Calculated properties

hexagonal TbLu [P-6m2, hexagonal] | r²SCAN (remark: 4f levels left out) | calculated bandgap energy 0.00 eV
Ag2GaAlTe4 [I-4] | DD-r²SCANH with spin-orbit coupling | calculated bandgap energy 1.62 eV
monoclinic BiTeO4 [Cc, monoclinic] | HSE06+D3 | calculated bandgap energy 3.97 eV
tetragonal Ag2CdGeTe4 [I-4, tetragonal] | HSE06+D3 | calculated bandgap energy 0.96 eV
monoclinic Sr6Pb2O [P21/c, monoclinic] | HSE06 | calculated bandgap energy 0.54 eV
tetragonal Ag2MgGeO4 [I-4, tetragonal] | DD-r²SCANH with spin-orbit coupling | calculated bandgap energy 2.89 eV
triclinic Ba15WP48 [P1, triclinic] | r²SCAN+rVV10 | calculated bandgap energy 0.68 eV
Ca2PbO4 [Pbam] | r²SCAN | calculated bandgap energy 1.95 eV; vs expt.: band gap = 2.94 eV (orthorhombic, powder)
thortveitite-type In2Ge2O7 [C2/m] | PBE0 | calculated bandgap energy 4.62 eV; vs expt.: band gap = 4.43 eV
cubic W3Re [Fm-3m, cubic] | r²SCAN | calculated bandgap energy 0.00 eV; vs expt.: W3Re (A15, Pm-3n): band gap = 0 eV (a metal, no gap)
monoclinic GdICl2 [C2/m, monoclinic] | HSE06 | calculated bandgap energy 4.35 eV
BaGe5 [Imma] | r²SCAN | calculated bandgap energy 0.00 eV
Ca7Ag16MgSe16 [P-3m1] | r²SCANh | calculated bandgap energy 1.43 eV
tetragonal CdZnTe2 [I-42d, tetragonal] | an optimally tuned hybrid with spin-orbit coupling | calculated bandgap energy 1.89 eV
orthorhombic Ti18Nb12B36N [Amm2, orthorhombic], non-spin-polarized | r²SCAN | calculated bandgap energy 0.00 eV
orthorhombic In2SnTe [Cmcm, orthorhombic] | HSE06 | calculated bandgap energy 0.00 eV
Ca4As2S [Fd-3m] | r²SCAN+rVV10 | calculated bandgap energy 1.11 eV
monoclinic Ag8In7IrTe8Se8 [C2, monoclinic] | HSE06 | calculated bandgap energy 0.69 eV
double perovskite Ba2NiMoO6 [Fm-3m] | HSE06 | calculated bandgap energy 3.61 eV
D03 Fe3Ga | r²SCAN | calculated bandgap energy 0.00 eV
LuAP perovskite | HSE06 | calculated bandgap energy 7.76 eV
tetragonal PbMg15Zn16S32 [I-4m2, tetragonal] | DD-r²SCANH with spin-orbit coupling | calculated bandgap energy 3.24 eV
orthorhombic Ge2SiO6 [Ibam, orthorhombic] | HSE06 | calculated bandgap energy 5.90 eV
tetragonal ZnGa2SiP4 [I-42m, tetragonal] | HSE06 | calculated bandgap energy 2.14 eV
triclinic Ag8Ga7SbTe8S8 [P1, triclinic] | HSEsol | calculated bandgap energy 1.56 eV
G-type lanthanum disilicate | DD-r²SCANH with spin-orbit coupling | calculated bandgap energy 8.50 eV
tetragonal Pd4Sn3 [I4/mmm, tetragonal] | r²SCAN | calculated bandgap energy 0.00 eV
monoclinic Ca8Y7Bi8ZrSe32 [C2/m, monoclinic] | HSEsol | calculated bandgap energy 0.00 eV
Ag2In2SiSe6 [Cc] | r²SCAN+rVV10 | calculated bandgap energy 0.84 eV; vs expt.: optical gap = 1.68 eV (single crystal, 300 K)
monoclinic Zn2GeSiN4 [P21, monoclinic] | DD-RSH-CAM with spin-orbit coupling | calculated bandgap energy 4.80 eV
Cd4SeS3 [P-43m] | DD-r²SCANH with spin-orbit coupling | calculated bandgap energy 2.30 eV
Cs2ZnSnTe4 [I-42m] | QSGW | calculated bandgap energy 2.46 eV